First-principles data

Formula & Symmetry & Functional & Remark & Result & experiment \\
\hline
Pt5Au & P4/mmm & r2SCAN meta-GGA & - & σ_abs/V for a small spherical nanoparticle in water at λ = 400–700 nm 13 μm²/μm³; σ_abs/V for a small spherical nanoparticle in water at λ = 700–1350 nm 2.3 μm²/μm³ & - \\
Cu3(PO4)2 & P2_1/c & r2SCAN meta-GGA & - & volume 10.6 A^3/atom & Cu3(PO4)2 (P-1): volume 10.82 Å³/atom (diffraction) \\
BaPdIO6 & C2 & r2SCAN meta-GGA & - & E_above_hull 20 meV atom⁻¹; cohesive energy Ec 3.82 eV/atom; mass density 5.49 g/cm3; formation energy per atom including spin-orbit coupling -1.100 eV/atom & - \\
Mn4ZnC2As & P-6m2 & r2SCAN meta-GGA & - & mean Mn Bader volume 9.5 Å3; mean Zn Bader volume 16.2 Å3; mean C Bader volume 9.9 Å3; mean As Bader volume 16.7 Å3 & - \\
CaCu2Ga & R-3m & r2SCAN meta-GGA & metallic, and in good metals electrons carry most of the heat & ratio of bulk modulus to shear modulus 1.91; longitudinal acoustic velocity 4.57 km s⁻¹; transverse speed of sound 2.54 km s⁻¹; vm 2.83 km s⁻¹; Debye temperature (ΘD) 316 K; minimal lattice thermal conductivity (k_min) 0.76 W/(m K) & - \\
Ce6Os2Pb & C2/m & r2SCAN meta-GGA & - & number of 5d electrons per cerium atom in filled states 2.4; centroid of the occupied Ce 5d PDOS (EF = 0) -1.91 eV; number of 4f electrons per cerium atom in filled states 1.1; centroid of the occupied Ce 4f PDOS (EF = 0) -0.62 eV; number of 5d electrons per osmium atom in filled states 6.8; centroid of the occupied Os 5d PDOS (EF = 0) -2.43 eV & - \\
C16H4AgCl4N8 & I4_1/a & r2SCAN+rVV10 & - & lightness (L*) 47; CIE 1976 a* coordinate 6; CIE b* 29; CIELAB chroma C* 29 & - \\
BaSeO3 & P2_1/c & r2SCAN shifted to the HSE06 gap & - & n (λ = 589 nm, E at 12° to a) 1.73; real part of the refractive index for E ∥ b at 589 nm 1.84; n (λ = 589 nm, E at 26° to c) 1.87 & - \\